{"formula": "Na3NbSbO2(PO4)3", "sg": "Cc", "xc": "DFT (r2SCAN)", "formation energy [eV per atom]": -2.35}
{"formula": "trilithium hexafluoroaluminate (Li3AlF6)", "sg": "R-3m", "xc": "r²SCAN+rVV10", "formation energy [eV per atom]": -3.44, "experimental value": "Li3AlF6 (C2/c): formation enthalpy = -3384 kJ/mol (298 K, NIST-JANAF thermochemical tables)"}
{"formula": "InSn2Cl5", "sg": "I4/mcm", "xc": "DFT (r2SCAN)", "formation energy [eV per atom]": -1.10}
{"formula": "Cs3Ge2Cl7", "sg": "I4/mmm", "xc": "r²SCAN+rVV10", "formation energy [eV per atom]": -1.71}
{"formula": "Mg2Ir3Sn", "sg": "P63/mmc", "xc": "DFT (r2SCAN)", "formation energy [eV per atom]": -0.27}
{"formula": "ordered ScHf1.5Ti3.5N6", "sg": "Cmmm", "xc": "DFT (r2SCAN)", "formation energy [eV per atom]": -1.95}
{"formula": "LiMgIn2", "sg": "P4/mmm", "xc": "DFT (r2SCAN)", "formation energy [eV per atom]": -0.24}
{"formula": "Mg5Hg3Sb", "sg": "P63/mcm", "xc": "DFT (r2SCAN)", "formation energy [eV per atom]": -0.17}
{"formula": "germanium monosulfide (GeS)", "sg": "C2/m", "xc": "r²SCAN+D4", "formation energy [eV per atom]": -0.27, "experimental value": "GeS (orthorhombic, Pnma): formation enthalpy = -69 kJ/mol, or -0.358 eV/atom"}
{"formula": "Tc2OsZn", "sg": "Fm-3m", "xc": "DFT (r2SCAN)", "formation energy [eV per atom]": 0.27}
{"formula": "SrCaPd10H", "sg": "Cmmm", "xc": "r²SCAN+rVV10", "formation energy [eV per atom]": -0.33}
{"formula": "ordered Ba0.5Ca0.5ZrO3", "sg": "Imm2", "xc": "DFT (r2SCAN)", "formation energy [eV per atom]": -3.55}
{"formula": "ZrO(OH)2·6H2O", "sg": "Pm", "case": "no spin", "xc": "r²SCAN+rVV10", "formation energy [eV per atom]": -1.35}
{"formula": "BaPt", "sg": "P63/mmc", "xc": "r²SCAN+rVV10", "formation energy [eV per atom]": -0.85}
{"formula": "ReAl", "sg": "P4/nmm", "xc": "DFT (r2SCAN)", "formation energy [eV per atom]": -0.36}
{"formula": "NaBi", "sg": "Pm-3m", "case": "no spin", "xc": "r²SCAN+rVV10", "formation energy [eV per atom]": -0.30, "experimental value": "NaBi (P4/mmm): formation enthalpy = -15.6 kcal/mol, or -0.338 eV/atom (298 K)"}